| Compound | Space group | Theory | Result | lab value |
|---|---|---|---|---|
| LaY<sub>5</sub>Al<sub>4</sub> | P4/mmm | MACE-MPA-0 (machine-learned potential) | second-order elastic constant C<sub>44</sub> 50.36 GPa; ν<sub>VRH</sub> 0.248; isotropic aggregate V<sub>P</sub> 4.751 km/s; S-wave velocity of the polycrystalline material 2.752 km/s; Debye temperature (elastic) 306.5 K | - |
| Fe4CoAl2 | R-3m | SevenNet-0 (machine-learned potential) | second-order elastic constant C<sub>44</sub> 51.65 GPa; ν<sub>VRH</sub> 0.314; isotropic aggregate V<sub>P</sub> 5.810 km/s; S-wave velocity of the polycrystalline material 3.024 km/s; Debye temperature (elastic) 443.9 K | - |
| scheelite-type CaMoO4 | I41/a | PBEsol | second-order elastic constant C<sub>44</sub> 34.04 GPa; ν<sub>VRH</sub> 0.301; isotropic aggregate V<sub>P</sub> 5.522 km/s; S-wave velocity of the polycrystalline material 2.944 km/s; Debye temperature (elastic) 419.1 K | C44 36.9 GPa (tetragonal 4/m, single crystal), Poisson's ratio 0.29, longitudinal speed of sound 5.601 km/s (tetragonal, single crystal, 298 K, Hill average of single-crystal constants, adiabatic, ultrasonic pulse), transverse speed of sound 3.06 km/s (293 K, Hill average from single-crystal elastic constants), Debye temperature 432.8 K (298 K, from elastic constants, Hill average from single-crystal elastic constants, ultrasonic pulse) |
| Fe<sub>6</sub>Pt<sub>3</sub>PdNi<sub>2</sub> | P4/mmm | PET-OMat-S (machine-learned potential) | second-order elastic constant C<sub>44</sub> 122.0 GPa; ν<sub>VRH</sub> 0.059 | - |
| Au<sub>4</sub>In<sub>3</sub>Sb<sub>3</sub> | P3m1 | MACE-MPA-0 (machine-learned potential) | second-order elastic constant C<sub>44</sub> 9.37 GPa; ν<sub>VRH</sub> 0.436; isotropic aggregate V<sub>P</sub> 2.796 km/s; S-wave velocity of the polycrystalline material 0.944 km/s; Debye temperature (elastic) 109.2 K | - |
| Sr<sub>4</sub>RuO<sub>6</sub> | R-3c | SevenNet-l3i5 (machine-learned potential) | second-order elastic constant C<sub>44</sub> 42.68 GPa; maximum zone-centre vibrational frequency of the computational cell 541.0 1/cm; ν<sub>VRH</sub> 0.301; isotropic aggregate V<sub>P</sub> 5.231 km/s; S-wave velocity of the polycrystalline material 2.792 km/s; Debye temperature (elastic) 374.8 K | - |
| BeCdPb<sub>2</sub>As<sub>4</sub> | I-42m | MACE-MPA-0 (machine-learned potential) | second-order elastic constant C<sub>44</sub> 22.41 GPa; maximum zone-centre vibrational frequency of the computational cell 479.1 1/cm; ν<sub>VRH</sub> 0.361; isotropic aggregate V<sub>P</sub> 3.446 km/s; S-wave velocity of the polycrystalline material 1.607 km/s; Debye temperature (elastic) 179.9 K | - |
| Rb2PdH4 | P42/mnm | BLYP | second-order elastic constant C<sub>44</sub> 3.52 GPa; ν<sub>VRH</sub> 0.305; isotropic aggregate V<sub>P</sub> 2.457 km/s; S-wave velocity of the polycrystalline material 1.300 km/s; Debye temperature (elastic) 152.2 K | - |
| K<sub>2</sub>HfF<sub>6</sub> (potassium hexafluorohafnate) | P-62m | r2SCAN | second-order elastic constant C<sub>44</sub> 23.89 GPa; ν<sub>VRH</sub> 0.291; isotropic aggregate V<sub>P</sub> 4.520 km/s; S-wave velocity of the polycrystalline material 2.455 km/s; Debye temperature (elastic) 342.2 K | - |
| HfNb<sub>4</sub>C<sub>3</sub> | P6<sub>3</sub>/mmc | PET-MAD-S 1.6 (machine-learned potential) | second-order elastic constant C<sub>44</sub> 63.77 GPa; ν<sub>VRH</sub> 0.294 | - |
| RhPt<sub>2</sub>Sn<sub>4</sub> | R-3m | PET-OMAD-S (machine-learned potential) | second-order elastic constant C<sub>44</sub> 49.88 GPa; ν<sub>VRH</sub> 0.361; isotropic aggregate V<sub>P</sub> 3.885 km/s; S-wave velocity of the polycrystalline material 1.814 km/s; Debye temperature (elastic) 222.0 K | - |
| Ir2AuZn3 | P4/mmm | PET-MAD-S 1.6 (machine-learned potential) | second-order elastic constant C<sub>44</sub> 78.07 GPa; ν<sub>VRH</sub> 0.323; isotropic aggregate V<sub>P</sub> 4.169 km/s; S-wave velocity of the polycrystalline material 2.133 km/s; Debye temperature (elastic) 294.2 K | - |
| V<sub>4</sub>Co<sub>5</sub> | I4/mmm | MEAM (force field) | second-order elastic constant C<sub>44</sub> 70.69 GPa; ν<sub>VRH</sub> 0.354; isotropic aggregate V<sub>P</sub> 5.640 km/s; S-wave velocity of the polycrystalline material 2.684 km/s; Debye temperature (elastic) 396.0 K | - |
| VNi6Si | P4/mmm | PBEsol | second-order elastic constant C<sub>44</sub> 146.2 GPa; ν<sub>VRH</sub> 0.297 | - |
| Ba<sub>3</sub>InSb<sub>2</sub>O<sub>9</sub> | P-3m1 | MACE-MPA-0 (machine-learned potential) | second-order elastic constant C<sub>44</sub> 79.16 GPa; ν<sub>VRH</sub> 0.217 | - |
| Rb<sub>2</sub>Li<sub>2</sub>STe | P4mm | r2SCAN | second-order elastic constant C<sub>44</sub> 9.40 GPa; ν<sub>VRH</sub> 0.261; isotropic aggregate V<sub>P</sub> 3.433 km/s; S-wave velocity of the polycrystalline material 1.952 km/s; Debye temperature (elastic) 212.6 K | - |
| GaF3 | R-3m | PET-MAD-S 1.6 (machine-learned potential) | second-order elastic constant C<sub>44</sub> 98.08 GPa; ν<sub>VRH</sub> 0.289; isotropic aggregate V<sub>P</sub> 7.294 km/s; S-wave velocity of the polycrystalline material 3.971 km/s; Debye temperature (elastic) 557.1 K | - |
| AgInTe<sub>2</sub> (silver indium telluride) | I-42d | SOGGA | second-order elastic constant C<sub>44</sub> 20.25 GPa; ν<sub>VRH</sub> 0.359; isotropic aggregate V<sub>P</sub> 3.277 km/s; S-wave velocity of the polycrystalline material 1.539 km/s; Debye temperature (elastic) 161.5 K | longitudinal speed of sound 3.125 km/s (polycrystal, 295 K, ultrasonic pulse-echo), transverse speed of sound 1.516 km/s (diamond-like, ceramic, ultrasonic resonance interference), Debye temperature 155.9 K (extrapolated to 0 K) |
| CsHBr<sub>2</sub> | I4/mcm | vdW-DF3-opt2 | second-order elastic constant C<sub>44</sub> 4.01 GPa; maximum zone-centre vibrational frequency of the computational cell 906.3 1/cm; ν<sub>VRH</sub> 0.337; isotropic aggregate V<sub>P</sub> 2.278 km/s; S-wave velocity of the polycrystalline material 1.130 km/s; Debye temperature (elastic) 117.3 K | - |
| Sc<sub>2</sub>HfP<sub>2</sub> | P4/mbm | MACE-MPA-0 (machine-learned potential) | second-order elastic constant C<sub>44</sub> 76.07 GPa; ν<sub>VRH</sub> 0.238; isotropic aggregate V<sub>P</sub> 5.782 km/s; S-wave velocity of the polycrystalline material 3.389 km/s; Debye temperature (elastic) 429.9 K | - |
| TlNiGaF<sub>6</sub> | P312 | PBEsol | second-order elastic constant C<sub>44</sub> 13.11 GPa; largest local magnetic moment (spin contribution) 1.671 μB; ν<sub>VRH</sub> 0.334; isotropic aggregate V<sub>P</sub> 3.528 km/s; S-wave velocity of the polycrystalline material 1.762 km/s; Debye temperature (elastic) 234.3 K | - |
| Ba<sub>2</sub>Au<sub>3</sub> | R-3m | PET-OMAD-S (machine-learned potential) | second-order elastic constant C<sub>44</sub> 19.42 GPa; ν<sub>VRH</sub> 0.315; isotropic aggregate V<sub>P</sub> 2.397 km/s; S-wave velocity of the polycrystalline material 1.244 km/s; Debye temperature (elastic) 132.4 K | - |
| tetragonal KN3 | I4/mcm | PBEsol | second-order elastic constant C<sub>44</sub> 9.87 GPa; ν<sub>VRH</sub> 0.259; isotropic aggregate V<sub>P</sub> 4.404 km/s; S-wave velocity of the polycrystalline material 2.512 km/s; Debye temperature (elastic) 328.6 K | C44 8.8 GPa (ultrasonic) |
| IrCo<sub>9</sub> | P-6m2 | SevenNet-0 (machine-learned potential) | second-order elastic constant C<sub>44</sub> 62.82 GPa; ν<sub>VRH</sub> 0.340 | - |